Simulation summary

compound	space group	system	theory	remark	result	expt.
ZnTa$_2$O$_6$	No. 136	(100) face, 4.7-Å-thick slab	vdW-DF3-opt2	-	calculated band gap 3.48 eV	bulk ZnTa2O6 (Pbcn): band gap = 4.36 eV
Cr2Ni13	P-1	neutral Ni vacancy (site 7 of 7), 30-atom cell, Ni-rich	PET-OMat-S (machine-learned potential)	-	defect formation energy 1.62 eV	-
BeP$_2$	No. 15	Pb$_{\mathrm{P}}$ (site 1 of 5), substitution level 1/16	r²SCAN	doubtful	substitution energy 2.58 eV	-
L12 NbRu$_3$	No. 221	Al$_{\mathrm{Ru}}$, substitution level 1/24	MS-B86bl	-	density of states within about 0.4 eV of the Fermi level 1.020 states/eV per atom	-
Heusler ZrAu2In	Fm-3m	neutral H interstitial, 32-atom cell	HSE06	-	density of states within about 0.4 eV of the Fermi level 0.292 states/eV per atom	-
Sr2AlNbO6	Fm-3m	Co substituting for Nb, 1 in 4	TM	doubtful: it includes the strain energy of another functional's geometry	substitution energy 8.49 eV	-
KLiZnO$_2$	No. 12	-	PBEsol+U	-	calculated smallest direct gap 2.512 eV	-
YTaN$_2$	No. 194	(11$\bar{2}$0) face, 4.7-Å-thick slab	PBEsol	-	surface energy 2.56 J/m2	-
ordered Hf$_{0.2}$Ti$_{0.8}$Te$_2$	No. 164	S$_{\mathrm{Te}}$ (site 5 of 5), substitution level 1/30	optB88-vdW	doubtful: it includes the strain energy of another functional's geometry	substitution energy -1.10 eV	-
ordered Na$_{0.5}$Li$_{0.5}$TaS$_2$	No. 164	-	PBEsol	-	volume 16.3 Å³/atom	-
Ca$_6$Pt$_2$Au	No. 162	-	PBEsol	-	density of states within about 0.4 eV of the Fermi level 0.517 states/eV per atom	-
InGa$_4$AlSb$_6$	No. 8	(010) face, 19.6-Å-thick slab	HSE06	-	surface energy 0.43 J/m2	-
SiP	No. 58	-	HSE06	-	volume 20.4 Å³/atom	SiP (Cmc21): volume = 20.64 Å³/atom (293 K, diffraction)
Y$_4$Ga$_2$N	No. 139	-	PBEsol	-	energy of formation -0.88 eV/atom	-
TiS$_3$	No. 11	Bi$_{\mathrm{Ti}}$, substitution level 1/8	BEEF-vdW	doubtful	net spin moment of the cell 0.418 μB; largest spin moment on one atom 0.034 μB	-
2H-barium nickel trioxide	P63/mmc	-	r²SCAN+rVV10	-	energy of formation -2.03 eV/atom	-